First-principles data

At the B3PW91 level, beta-InSe (P63/mmc) (+2.4% shear strain between [1-100] and [11-20]) shows a calculated E$_{g}$^dir of 1.574 eV. Experiment gives unstrained InSe (P63/mmc) a band gap of 1.34 eV (single crystal, 17 K, optical absorption edge).